Simulation summary

SrF2 (Pnma), (010) surface, 3.8 Å film
functional: HSE06@PBE
calculated bandgap energy: 8.89 eV

Pt-Ni compound PtNi<sub>2</sub> (Immm, orthorhombic), (100) face, t<sub>film</sub> = 4.0 Å
functional: GGA-PBEsol
calculated bandgap energy: 0.00 eV

ScCu2N2I (P-6m2), (11-20) surface, 9.7 Å film
functional: r²SCAN
calculated bandgap energy: 0.00 eV

alpha-quartz GeO2 (P3221)
functional: HSE06@PBE
calculated bandgap energy: 5.27 eV
experimental value: band gap 6.6 eV (hexagonal, quartz type)

Li3As (P63/mmc)
functional: GGA-PBEsol
calculated bandgap energy: 0.56 eV

NbBi (I41md), (110) surface, 8.2 Å film
functional: AM05
calculated bandgap energy: 0.00 eV

SnGe<sub>3</sub> (tin germanide) (R3m, rhombohedral)
functional: RPBE+D3
calculated bandgap energy: 0.00 eV

perovskite BaZrS<sub>3</sub> (100) (Pnma, orthorhombic), t<sub>film</sub> = 10.8 Å
functional: HSE
calculated bandgap energy: 1.83 eV
experimental value: bulk BaZrS3 (distorted perovskite, Pnma): band gap 1.85 eV (ceramic, optical measurement)

In2Ge2O7 (Fd-3m)
functional: PBE+D3(BJ)
calculated bandgap energy: 1.07 eV
experimental value: In2Ge2O7 (C2/m): band gap 4.43 eV

B3 AlSb (110), t<sub>film</sub> = 13.1 Å
functional: SCAN
calculated bandgap energy: 0.78 eV
experimental value: bulk AlSb (F-43m): band gap 1.6 eV

ZnCd3P8 (C222)
functional: PBE+D3
calculated bandgap energy: 0.67 eV

Pb<sub>2</sub>SeTe (110) (P4mm, tetragonal), t<sub>film</sub> = 9.5 Å
functional: r²SCAN
calculated bandgap energy: 0.86 eV
experimental value: bulk PbSe0.5Te0.5 (alloy, Fm-3m): band gap 0.3 eV (300 K, optical gap)

In4TeSSe2 (Cm), sheet, 2 layers
functional: PBE+D3(BJ)
calculated bandgap energy: 0.96 eV

Zr2CSi (Pmc21)
functional: optB88-vdW
calculated bandgap energy: 0.00 eV

CuPt-ordered InGaSb<sub>2</sub> (11-20), t<sub>film</sub> = 9.1 Å
functional: LDA
calculated bandgap energy: 0.60 eV
experimental value: bulk Ga0.5In0.5Sb (alloy, F-43m): band gap 0.43 eV

HfZr<sub>2</sub>Ti<sub>5</sub>N<sub>4</sub> (hafnium zirconium titanium nitride) (Amm2, orthorhombic)
functional: GGA-PBEsol
calculated bandgap energy: 0.00 eV

Mg3Cd3S3Te2Se (P31m)
functional: HSE06@PBE
calculated bandgap energy: 1.80 eV

wurtzite AlN (11-20) (P6<sub>3</sub>mc, hexagonal), t<sub>film</sub> = 6.3 Å
functional: HSE
calculated bandgap energy: 3.96 eV
experimental value: bulk AlN (2H, P63mc): band gap 6.2 eV (300 K)

GaAl<sub>2</sub>N<sub>3</sub> (gallium aluminum nitride) (Imm2, orthorhombic), (010) face, t<sub>film</sub> = 4.7 Å
functional: HSE06@PBE
calculated bandgap energy: 2.72 eV
experimental value: GaAl2N3 (alloy, P63mc): band gap 4.87 eV (film, optical transmittance and reflectance)

3R-ZrCl<sub>2</sub> (R3m, rhombohedral), sheet, layer count 1
functional: HSE06@PBE
calculated bandgap energy: 1.53 eV

Pt-Cu compound PtCu<sub>5</sub> (P-3m1, trigonal), (10-10) face, t<sub>film</sub> = 9.1 Å
functional: r²SCAN
calculated bandgap energy: 0.00 eV

CdZn<sub>4</sub>Te<sub>5</sub> (cadmium zinc telluride) (I-4m2, tetragonal)
functional: HSE
calculated bandgap energy: 1.81 eV

Pt<sub>2</sub>Si<sub>3</sub> (platinum silicide) (P6<sub>3</sub>/mmc, hexagonal), (0001) face, t<sub>film</sub> = 12.0 Å
functional: rSCAN
calculated bandgap energy: 0.00 eV

RuSeTe (100) (Pmn2<sub>1</sub>, orthorhombic), t<sub>film</sub> = 3.9 Å
functional: r²SCAN
calculated bandgap energy: 0.00 eV

ScSnSe<sub>2</sub>I (100) (I-4m2, tetragonal), t<sub>film</sub> = 9.0 Å
functional: HSE
calculated bandgap energy: 2.08 eV

LiAlC (lithium aluminum carbide) (F-43m, cubic)
functional: GW (G₀W₀@PBE)
calculated bandgap energy: 1.45 eV

MgSiO<sub>3</sub> (C2/m, monoclinic)
functional: HSE06@PBE
calculated bandgap energy: 6.29 eV
experimental value: MgSiO3 (enstatite, Pbca): band gap 8.8 eV (300 K, normal-incidence specular reflectance)

Ti-Mo-Al compound TiMoAl<sub>6</sub> (C2/m, monoclinic), (010) face, t<sub>film</sub> = 5.7 Å
functional: LDA
calculated bandgap energy: 0.00 eV

Sb2S3 (R-3m), sheet, 1 layer
functional: HSE06@PBE
calculated bandgap energy: 1.19 eV
experimental value: bulk Sb2S3 (stibnite, Pnma): band gap 1.72 eV

Sr2MgH6, (10-10) film, about 9 Å thick (on the ordered crystal's own axes), with Br for the outermost H
functional: GGA-PBEsol
calculated bandgap energy: 2.01 eV

HfZrO<sub>4</sub> (hafnium zirconium oxide) (Pc, monoclinic), (010) face, t<sub>film</sub> = 5.1 Å
functional: GGA-PBEsol
calculated bandgap energy: 3.30 eV

GaPO<sub>4</sub> (100) (I-4, tetragonal), t<sub>film</sub> = 7.4 Å
functional: PBE0@PBE
calculated bandgap energy: 5.86 eV
experimental value: bulk GaPO4 (P3121): band gap 7.1 eV